Calculated properties

We ran r²SCAN on SrCa3Ag8Al8 (I4mm) (remark: doubtful: the k-mesh, or the interpolation on it, may be too coarse) and found that its a is 6.172 Å and its unit cell dimension c is 22.04 Å. When TiWB2 (Pmc21) is calculated with r²SCAN, the a is 3.080 Å, the lattice parameter b is 4.504 Å and the unit cell dimension c is 5.915 Å. We ran r²SCAN on MnP-type palladium monosilicide and found that its a is 5.598 Å, its lattice parameter b is 3.429 Å and its unit cell dimension c is 6.151 Å. In the lab, PdSi (Pnma) shows a = 5.617, b = 3.391, c = 6.153 Å (diffraction, on the paper's own axes). When In substituting for Hg (next to 4 Se) in CdHg4SSe4 (F222) (1 in 12) is calculated with r²SCAN, the a is 6.142 Å, the lattice parameter b is 6.158 Å, the unit cell dimension c is 30.63 Å, the mean dopant–neighbour distance over the 4 closest atoms is 2.625 Å and the atomic volume change ΔΩ/Ω0 is 0.981 %. When Y incorporated on the Ba sublattice (YBa) (8-fold site) in Ba3Zn2Sn2 (C2/m) (1/12 substitution) is calculated with r²SCAN, the a is 12.49 Å, the lattice parameter b is 5.008 Å, the unit cell dimension c is 8.283 Å, the mean dopant–neighbour distance over the 8 closest atoms is 3.296 Å and the atomic volume change ΔΩ/Ω0 is -2.784 %. When Ge incorporated on the Ga sublattice (GeGa) (12-fold site) in SrCoGa5 (P4/mmm) (1/20 substitution) is calculated with r²SCAN, the a is 4.286 Å, the unit cell dimension c is 7.012 Å, the mean dopant–neighbour distance over the 12 closest atoms is 3.087 Å and the atomic volume change ΔΩ/Ω0 is -0.180 %. When Mg3PdCu (Cmcm) is calculated with r²SCAN, the a is 4.476 Å, the lattice parameter b is 16.81 Å, the unit cell dimension c is 4.474 Å, the ρ_calc is 4.793 g/cm³, the mean distance to the closest neighbouring atom is 2.702 Å and the shortest interatomic distance d_min is 2.692 Å. When Au substituting for Ni in 2H-BaNiO3 (P63/mmc) (1 in 6) is calculated with r²SCAN, the a is 5.667 Å, the unit cell dimension c is 4.910 Å, the mean dopant–neighbour distance over the 6 closest atoms is 2.010 Å and the atomic volume change ΔΩ/Ω0 is 3.282 %. When As incorporated on the Ge sublattice (AsGe) (next to 2 Ge and 2 Si) in ordered Si0.5Ge0.5 (R3) (1/16 substitution) is calculated with r²SCAN, the a is 9.609 Å, the unit cell dimension c is 5.890 Å, the mean dopant–neighbour distance over the 4 closest atoms is 2.480 Å and the atomic volume change ΔΩ/Ω0 is 0.159 %. We ran HSE06 on Ir incorporated on the Nb sublattice (IrNb) (site 1 of 2) in bismuth niobate (BiNbO4) (P-1) (1/4 substitution) and found that its a is 5.549 Å, its lattice parameter b is 7.685 Å, its unit cell dimension c is 7.800 Å, its mean dopant–neighbour distance over the 6 closest atoms is 1.953 Å and its atomic volume change ΔΩ/Ω0 is -2.032 %. We ran r²SCAN on Ge incorporated on the Sb sublattice (GeSb) in BaSrAgSb (F-43m) (1/8 substitution) and found that its a is 8.105 Å, its mean dopant–neighbour distance over the 8 closest atoms is 3.442 Å and its atomic volume change ΔΩ/Ω0 is -1.310 %. We ran PBEsol on Mn3Co4Pt (P-4m2) (remark: doubtful) and found that its a is 3.577 Å and its unit cell dimension c is 7.076 Å. When Si incorporated on the As sublattice (SiAs) (site 2 of 6) in In6GaAs6Sb (Cm) (1/18 substitution) is calculated with r²SCAN, the a is 18.88 Å, the lattice parameter b is 4.301 Å, the unit cell dimension c is 10.57 Å, the mean dopant–neighbour distance over the 4 closest atoms is 2.564 Å and the atomic volume change ΔΩ/Ω0 is -0.534 %. We ran r²SCAN on Cu incorporated on the Fe sublattice (CuFe) (next to 9 Ni and 3 Pd) in Fe3CoPd2Ni6 (Pm) (1/6 substitution) and found that its a is 5.118 Å, its lattice parameter b is 3.573 Å, its unit cell dimension c is 8.033 Å, its mean dopant–neighbour distance over the 12 closest atoms is 2.557 Å and its atomic volume change ΔΩ/Ω0 is -0.272 %. When Br incorporated on the Cl sublattice (BrCl) in double perovskite cesium sodium bismuth chloride (1/18 substitution) is calculated with r²SCAN, the a is 10.91 Å, the mean dopant–neighbour distance over the 2 closest atoms is 2.851 Å and the atomic volume change ΔΩ/Ω0 is 0.975 %. When La incorporated on the Ti sublattice (LaTi) in titania-II (Pbcn) (1/8 substitution) is calculated with r²SCAN, the a is 4.664 Å, the lattice parameter b is 5.617 Å, the unit cell dimension c is 5.042 Å, the mean dopant–neighbour distance over the 6 closest atoms is 2.359 Å and the atomic volume change ΔΩ/Ω0 is 7.633 %. We ran PBEsol on infinite-layer SrCuO2 (P4/mmm) and found that its a is 3.885 Å and its unit cell dimension c is 3.423 Å. In the lab, it shows a = 3.926, c = 3.432 Å (powder). When Bi incorporated on the Te sublattice (BiTe) in NaCl-type tin monotelluride (1/16 substitution) is calculated with r²SCAN, the a is 6.355 Å, the mean dopant–neighbour distance over the 6 closest atoms is 3.137 Å and the atomic volume change ΔΩ/Ω0 is -0.733 %. We ran HSE06 on MgHgSe2 (P1) and found that its a is 4.064 Å, its lattice parameter b is 6.706 Å and its unit cell dimension c is 8.152 Å. We ran r²SCAN on Zn incorporated on the Al sublattice (ZnAl) in GaAlPAs (Pmm2) (1/8 substitution) and found that its a is 3.928 Å, its lattice parameter b is 3.933 Å, its unit cell dimension c is 5.566 Å, its mean dopant–neighbour distance over the 4 closest atoms is 2.398 Å and its atomic volume change ΔΩ/Ω0 is -0.243 %. When In substituting for V in B2 VRu (Pm-3m) (12.5% In) is calculated with r²SCAN, the a is 3.025 Å, the mean dopant–neighbour distance over the 8 closest atoms is 2.703 Å and the atomic volume change ΔΩ/Ω0 is 3.956 %. When MgHf4Zr5 (P4/mmm) is calculated with r²SCAN, the a is 3.176 Å, the unit cell dimension c is 22.73 Å, the ρ_calc is 8.652 g/cm³, the mean distance to the closest neighbouring atom is 3.156 Å and the shortest interatomic distance d_min is 3.127 Å. We ran r²SCAN on Zn substituting for Co in RhCo8S8 (I4/mmm) (1 in 16) and found that its a is 6.976 Å, its unit cell dimension c is 9.865 Å, its mean dopant–neighbour distance over the 4 closest atoms is 2.321 Å and its atomic volume change ΔΩ/Ω0 is 1.699 %. When Sc substituting for Ti in TiRu2Ni2Al3 (Cm) (1 in 4) is calculated with r²SCAN, the a is 5.795 Å, the lattice parameter b is 11.79 Å, the unit cell dimension c is 3.047 Å, the mean dopant–neighbour distance over the 14 closest atoms is 2.773 Å and the atomic volume change ΔΩ/Ω0 is 0.831 %.